Compound & Space group & System & experimental value & Method & Remark & Volume per atom [Å³/atom] \\
\hline
TiTaWRu & P4mm & - & - & optB88-vdW & - & 16 \\
B2NP & P-4m2 & - & - & MS2 & - & 9 \\
CaLa2CSn & P4/mmm & - & - & DFT (r2SCAN) & - & 27 \\
InGaSSe & P3m1 & - & - & DFT (LDA) & - & 24 \\
orthorhombic ruthenium diboride & - & - & volume 8.97 Å³/atom (diffraction) & r2SCAN+D3(BJ)+SOC & - & 9 \\
ZnP2 & Pna21 & - & ZnP2 (P41212): volume 19.99 Å³/atom (diffraction) & r2SCAN+rVV10 & - & 19 \\
B2NAs & P-4m2 & -0.8% uniaxial strain parallel to [001] & - & r2SCAN+rVV10 & - & 9 \\
RbMgSbCl6 & P312 & - & - & hybrid DFT (HSE06) & - & 32 \\
Zr3TiTa4Si4 & Amm2 & - & - & PET-OMAD-S (machine-learned potential) & - & 17 \\
YCuSSe & Cmm2 & - & - & MACE-MPA-0 (machine-learned potential) & - & 22 \\
Mo3Rh5 & Amm2 & - & - & r2SCAN+SOC & - & 14 \\
ZnIn4N4S & R3m & - & - & DFT (r2SCAN) & - & 16 \\
Au7Cu & Fmmm & - & - & hybrid DFT (HSE06) & - & 17 \\
Y2PdZnAl4 & Amm2 & - & - & DFT (r2SCAN) & - & 19 \\
Nb7Ge & Pm-3 & - & - & DFT-PBEsol & - & 17 \\
SiSe2 & Ibam & - & volume 28.28 Å³/atom (diffraction) & r2SCAN+rVV10 & doubtful: it relaxed to a cell whose proportions differ from the given one's by over 8% & 28 \\
magnesium aluminium oxide spinel & Fd-3m & - & volume 9.87 Å³/atom (diffraction) & rigid-ion Morse (force field) & - & 9 \\
Ca4AsS2Cl & I4/mmm & - & - & DFT (LDA) & - & 23 \\
MgMnAu3Sn & R3m & - & - & hybrid DFT (HSE06) & not the ground state & 20 \\
Ba4Zn2Sb3P & Cm & - & - & hybrid DFT (HSE06) & - & 34 \\
CdSnSiO5 & C2/c & at 8 GPa & - & DFT (r2SCAN) & - & 11 \\
InScAlN3 & C2/m & - & - & DFT (r2SCAN) & - & 11 \\
LuCdPO & R-3m & - & - & MACE-MPA-0 (machine-learned potential) & - & 18 \\
ditantalum silicide & I4/mcm & (110) plane strained biaxially by +1.2% & - & DFT (r2SCAN) & - & 16 \\